DFT results

## disilver sulfide (Fm-3m), on the lattice of Na2S
PBEsol+D3(BJ) results
remark: without LO-TO splitting
highest zone-center phonon: 63 cm⁻¹

## cubic cadmium difluoride, on the lattice of CaF2
r²SCAN results
remark: without LO-TO splitting
highest zone-center phonon: 298 cm⁻¹
expt.: unstrained CdF2 (Fm-3m): highest zone-centre phonon = 315 cm⁻¹ (300 K, Raman scattering)

## MgCdZnO3 (P3m1)
CHGNet 0.3.0 (machine-learned potential) results
remark: without LO-TO splitting
highest zone-center phonon: 503 cm⁻¹

## ordered Cd0.5Hg0.5S (P3m1)
PBE results
remark: without LO-TO splitting
highest zone-center phonon: 274 cm⁻¹

## fluorite-type magnesium difluoride
r2SCAN+D3(BJ) results
remark: doubtful; without LO-TO splitting
highest zone-center phonon: 423 cm⁻¹
expt.: MgF2 (rutile, P42/mnm): highest zone-centre phonon = 511.2 cm⁻¹ (single crystal, 300 K, Raman spectroscopy)

## zinc-blende indium monoantimonide
PBE+D3 results
remark: without LO-TO splitting
highest zone-center phonon: 170 cm⁻¹
expt.: highest zone-centre phonon = 179.5 cm⁻¹ (300 K, THz-TDS and far-FTIR reflectivity)

## InGaAlN3 (P3m1)
SevenNet-0 (machine-learned potential) results
remark: without LO-TO splitting
highest zone-center phonon: 709 cm⁻¹

## carborundum (Pmma)
PBE results
remark: without LO-TO splitting
highest zone-center phonon: 964 cm⁻¹
expt.: SiC (3C (zinc blende), F-43m): highest zone-centre phonon = 797.5 cm⁻¹ (292 K, FTIR reflectance)